First-principles data

Compound  Symmetry  Case  Method  Remark  Result  experiment
BaHgF₄  No. 166  -  PET-MAD-S 1.6 (machine-learned potential)  -  softest optical mode frequency at q = 0 (negative if unstable) 46.63 1/cm  -
CrMnSe2  P4/mmm  -  SevenNet-l3i5 (machine-learned potential)  -  arithmetic mean of the Voigt and Reuss shear moduli 25.28 GPa; Young's modulus (Voigt–Reuss–Hill average) 63.16 GPa; elastic stiffness constant C11 77.05 GPa; elastic stiffness constant C12 38.97 GPa; elastic stiffness constant C13 14.75 GPa; elastic stiffness constant C33 87.47 GPa  -
Sr₂YTaO₆  No. 38  -  SevenNet-0 (machine-learned potential)  without LO-TO splitting  highest-frequency Γ mode without LO–TO splitting 801 1/cm  -
BaSrHf₂O₆  No. 123  +2.4% axial strain in the [001] direction  PET-OMAD-S (machine-learned potential)  -  volume 14.2 Å^3/atom  -
MoTe2  -  sheet, -0.5% biaxial strain in its plane  LDA  -  IP 5.13 eV  -
RhCu₂Al₂  No. 160  -  PBEsol  -  volume 13.3 Å^3/atom  -
Cu2ZnTiS4  I-42m  -  optB88-vdW  -  electron effective mass 1.11 m₀  -
HfSnSe₄  -  sheet, uniaxial ε = +2% along the shortest lattice translation  SevenNet-0 (machine-learned potential)  -  strain energy per atom 1.990 meV/atom; uniaxial membrane stress (negative in compression) 0.742 N/m  -
Ga4TeSe2S  P3m1  -  PET-OMat-S+D3(BJ) (machine-learned potential)  -  formation energy from the elements -0.50 eV per atom  -
CsCl-type MgTl  -  +1.5% equibiaxial strain in (001), other strain components zero  PBEsol  -  softest optical mode frequency at q = 0 (negative if unstable) 139.5 1/cm  -
Zn₃SSeTe  No. 156  -  WC  -  electronic density of states near the Fermi level (within about 0.2 eV) 0.230 states/eV per atom  -
In4P3As  Cm  +1% biaxial strain in the (010) plane  PBEsol  -  volume 26.4 Å^3/atom  -
WSSe  -  sheet, under an in-plane biaxial strain of +1%  PBE  -  IP 5.41 eV  -
MnV₂Cr₃C₈  No. 25  -  PBE  -  volume 9.5 Å^3/atom  -
W2TiN3  P-6m2  -  PBEsol  -  electronic density of states near the Fermi level (within about 0.2 eV) 0.366 states/eV per atom  -
Ir  -  -  LAK  -  volume 14.6 Å^3/atom  volume = 14.15 Å³/atom (diffraction)
BAs  -  sheet  PBE  -  formation energy from the elements 0.37 eV per atom  -
Li₂HgCrF₇  No. 46  -  r²SCAN  -  maximum site-projected spin moment 2.850 Bohr magnetons  -
cubic BaZrO₃  No. 221  with the lattice vectors of SrZrO₃  PBE  without LO-TO splitting  highest-frequency Γ mode without LO–TO splitting 524 1/cm  unstrained BaZrO3 (cubic perovskite, Pm-3m): highest zone-centre phonon = 516 cm⁻¹ (single crystal, infrared reflectivity with Kramers-Kronig analysis)
BAlN₂  No. 8  -  PBEsol  -  calculated band gap 4.10 eV  -
MoWN₂  No. 187  P-6m2 atomic arrangement with 6% mixed pairs  PW91  -  calculated band gap 0.00 eV  -
TaNbO4  Cmmm  -  PET-OMat-S (machine-learned potential)  -  arithmetic mean of the Voigt and Reuss shear moduli 95.00 GPa; Young's modulus (Voigt–Reuss–Hill average) 250.7 GPa; Poisson's ratio (Hill) 0.320; aggregate compressional wave velocity VP 6.827 km s⁻¹; transverse sound velocity vt of the polycrystalline aggregate 3.516 km s⁻¹; θD^el 509.6 K  -
β-Si3N4  P63/m  -  PBE+D4  doubtful: it includes the strain energy of another functional's geometry  relative energy E_rel (reference: P31c structure) -5.40 meV/atom  -
FePtNi₆  No. 123  +2% axial strain in the [100] direction  PBEsol  -  net magnetization 0.84 μB/atom  -
ZrSi₅N₈  No. 166  with the lattice vectors of GeSi₅N₈  LDA  -  calculated smallest direct gap 1.325 eV  -
HfSSe  P3m1  -0.75% uniaxial strain along [1-100]  LDA  -  strain energy per atom 0.649 meV/atom; σ_uniaxial (tensile > 0) -1.000 GPa  -
Bi2SeTe2  Cm  -  r2SCAN+D3(BJ)  -  volume 32.7 Å^3/atom  -
HfPtS₄  No. 10  -  CHGNet 0.3.0+D3(BJ) (machine-learned potential)  doubtful: it relaxed to a cell whose proportions differ from the given one's by over 8%  volume 19.0 Å^3/atom  -
Ga₂AlPAs₂  No. 156  -  PET-OMAD-S (machine-learned potential)  -  volume 21.9 Å^3/atom  -
LiBaP  No. 189  under biaxial strain of +1.6% in the (0001) plane  MACE-MPA-0 (machine-learned potential)  -  softest optical mode frequency at q = 0 (negative if unstable) 55.61 1/cm  -
Sr₂ScTaO₆  No. 123  -  MACE-MPA-0 (machine-learned potential)  -  formation energy from the elements -3.30 eV per atom  -
CsCl-type LaHg  No. 221  -  PBE  -  electronic density of states near the Fermi level (within about 0.2 eV) 1.431 states/eV per atom; mean Fermi velocity ⟨vF⟩ 3.275 10⁵ m/s  -